{"formula": "CoSb3", "sg": "Im-3", "xc": "vdW-DF2", "remark": "without LO-TO splitting", "highest zone-center phonon frequency [cm-1]": 210, "observed": "highest zone-centre phonon 275 cm⁻¹ (skutterudite, highest infrared-active F_u mode, far-infrared spectroscopy)"}
{"formula": "η-AuSn4", "sg": "Ccce, orthorhombic", "xc": "r2SCAN+D3", "volume [Å³/atom]": 25, "observed": "AuSn4 (Aea2): volume 24.84 Å³/atom (diffraction)"}
{"formula": "zinc-blende AlP", "sg": "F-43m, cubic", "xc": "HSEsol", "remark": "without LO-TO splitting", "highest zone-center phonon frequency [cm-1]": 448, "observed": "zone-centre TO phonon 439 cm⁻¹ (sphalerite, 298 K)"}
{"formula": "perovskite KCuF3", "sg": "I4/mcm", "xc": "HSEsol", "calculated least direct gap [eV]": 4.37}
{"formula": "KTaO3", "sg": "Pm-3m, cubic", "xc": "HSE06+D3", "bulk modulus [GPa]": 222, "observed": "bulk modulus 230 GPa"}
{"formula": "Y3Al5O12 garnet", "xc": "r2SCAN+D4", "elastic constant C33 [GPa]": 341, "elastic constant C44 [GPa]": 116, "elastic constant C66 [GPa]": 116, "observed": "C44 115 GPa (cubic)"}
{"formula": "K2B4O7", "sg": "P-1", "xc": "B3LYP", "volume [Å³/atom]": 12, "observed": "volume 11.92 Å³/atom (diffraction)"}
{"formula": "LaAuSb2", "sg": "P4/nmm, tetragonal", "xc": "BEEF-vdW", "lattice constant a [Å]": 4.524, "lattice constant c [Å]": 10.613, "observed": "a = 4.434, c = 10.472 Å (tetragonal ZrCuSi2 type, powder XRD)"}
{"formula": "ZnWO4", "sg": "P2/c", "xc": "HSE06", "remark": "without LO-TO splitting", "highest zone-center phonon frequency [cm-1]": 927, "observed": "highest zone-centre phonon 906.9 cm⁻¹ (wolframite, 298 K, highest Raman-active mode, Ag; infrared modes not listed, Raman spectroscopy)"}
{"formula": "marcasite FeTe2", "xc": "rev-vdW-DF2", "net magnetic moment [μB/atom]": 0.0}
{"formula": "alpha-Mg3Sb2", "xc": "r2SCAN0", "formation energy [eV/atom]": -0.6, "observed": "formation enthalpy -68 kcal/mol"}
{"formula": "BaV2O6·H2O", "sg": "P212121, orthorhombic", "xc": "PBE+D3, Reuss's bound, as under hydrostatic pressure", "bulk modulus [GPa]": 33}
{"formula": "chalcopyrite CuFeS2", "xc": "r2SCAN0", "volume [Å³/atom]": 19, "observed": "volume 18.22 Å³/atom (diffraction)"}
{"formula": "monoclinic ZrO2", "sg": "P21/c", "xc": "rev-vdW-DF2", "lattice constant a [Å]": 5.150, "lattice constant b [Å]": 5.244, "lattice constant c [Å]": 5.319, "cell angle β [degrees]": 99.34, "observed": "a = 5.151, b = 5.212, c = 5.317 Å (high-resolution neutron powder diffraction, on the paper's own axes)"}
{"formula": "layered LiCoO2", "sg": "R-3m, rhombohedral", "xc": "vdW-DF2, Reuss's bound, as under hydrostatic pressure", "bulk modulus [GPa]": 131, "observed": "bulk modulus 149 GPa"}
{"formula": "YbB6", "sg": "Pm-3m, cubic", "xc": "HSE06", "formation energy [eV/atom]": -0.4}
{"formula": "Mo5Ge3", "sg": "P63/mcm", "xc": "HSE06", "net magnetic moment [μB/atom]": 0.3}
{"formula": "NiO", "sg": "Fm-3m", "xc": "rev-vdW-DF2", "formation energy [eV/atom]": -0.7, "observed": "formation enthalpy -240 kJ/mol (cubic, 298 K)"}
{"formula": "BiTeI", "sg": "P3m1", "xc": "LDA", "lattice constant a [Å]": 4.300, "lattice constant c [Å]": 6.682, "observed": "a = 4.31, c = 6.83 Å (CdI2 type (C6))"}
{"formula": "EuVO4", "sg": "I41/amd", "xc": "r2SCANh", "calculated band gap [eV]": 2.3}
{"formula": "AuIn2", "sg": "Fm-3m", "xc": "HSE06+D3", "Debye temperature [K]": 192, "observed": "Debye temperature 187 K"}
{"formula": "half-Heusler ZrCoSb", "xc": "PBE0", "calculated band gap [eV]": 2.3}
{"formula": "B2 YMg", "xc": "optB86b-vdW", "volume [Å³/atom]": 27, "observed": "volume 27.20 Å³/atom (diffraction)"}
{"formula": "Tl3CuNb2Se12", "sg": "P21/c, monoclinic", "xc": "revPBE", "remark": "it relaxed far from the starting structure", "formation energy [eV/atom]": -0.5}
{"formula": "bismuthinite (Bi2S3)", "sg": "Pnma, orthorhombic", "case": "after r2SCAN+rVV10 structural relaxation", "xc": "LAK", "calculated band gap [eV]": 1.9, "observed": "band gap 1.3 eV (direct)"}
{"formula": "orthorhombic CuGeO3", "sg": "Pmma", "case": "on the r2SCAN+rVV10 structure", "xc": "r2SCAN+rVV10 with independent particles and HSE06's gap, where absorption reaches 1 per μm", "calculated optical gap [eV]": 3.91, "observed": "band gap 3.5 eV (orthorhombic chain germanate, optical absorption)"}
{"formula": "B2 ScCu", "sg": "Pm-3m", "xc": "HSE06", "volume [Å³/atom]": 17, "observed": "volume 17.26 Å³/atom (diffraction)"}
{"formula": "Na2Te", "sg": "Fm-3m, cubic", "xc": "vdW-DF2", "calculated least direct gap [eV]": 1.86}
{"formula": "villiaumite (NaF)", "xc": "PBE0", "electronic permittivity": 1.77, "observed": "electronic permittivity 1.7 (table mostly at 300 K)"}
{"formula": "NaCeP2Se6", "sg": "P21/c, monoclinic", "xc": "r2SCANh", "spin moment of Ce [μB]": 1.00}
{"formula": "Y3Ga5O12", "sg": "Ia-3d", "case": "on the r2SCAN structure", "xc": "HSE06 with spin-orbit coupling", "calculated band gap [eV]": 5.3, "observed": "band gap 6.6 eV (garnet, 298 K)"}
{"formula": "AgAuTe4", "sg": "P2/c", "xc": "vdW-DF2", "elastic constant C33 [GPa]": 56.7, "elastic constant C44 [GPa]": 10.2, "elastic constant C66 [GPa]": 15.5}